At the r2SCAN level, Mg$_6$S$_5$Se (space group No. 12) shows a harmonic mean of the directional hole effective masses of 0.511 mₑ.
Experiment gives PbHfO3 (Pbam) at ambient pressure a volume of 13.97 Å³/atom (diffraction). At the PET-MAD-S 1.6 (machine-learned potential) level, PbHfO$_3$ (lead hafnium oxide) (space group No. 160) (5 GPa) shows an atomic volume of 13.9 Å³ per atom.
According to PBEsol+DMFT, Ta$_2$W$_2$Mo intermetallic (space group No. 107) has a maximum PM-phase persistent d-shell moment of 0.041 μ_B, a max. instantaneous d moment of 1.719 μ_B and a quasiparticle mass renormalization of 1.014.
According to r2SCAN, In$_3$Ga$_5$P$_2$As$_6$ (space group No. 160) (2 GPa) (remark: without LO-TO splitting) has a highest-frequency Γ mode without LO–TO splitting of 373 1/cm.
According to HSE06, BaSrCaFeO$_5$ (space group No. 44) (2 GPa) has a DOS within ~0.2 eV of E$_F$ of 0.098 states/eV per atom, a spin polarisation in the vicinity of the Fermi level of -47.66 % and a largest atomic spin magnetic moment of 3.048 μ_B.
When SbSI (phase not stated) is measured, the band gap is 1.84 eV (indirect, microrods). At the GW (G0W0 from r²SCAN) level, SbSI (space group No. 156) shows a theoretical electronic band gap of 2.12 eV.
In experiments on Si0.5Ge0.5 (alloy, amorphous), the optical gap is 1.45 eV (film, hydrogenated a-Si,Ge:H, about 50 at.% Ge, glow discharge, Tauc plot). According to PBE0-1/3, zinc-blende SiGe (space group F-43m) (at 4.5 GPa) has a theoretical electronic band gap of 2.14 eV.
At the HSE06 level, Mg$_6$Ir$_2$Rh intermetallic (space group No. 164) shows a DOS within ~0.2 eV of E$_F$ of 0.278 states/eV per atom.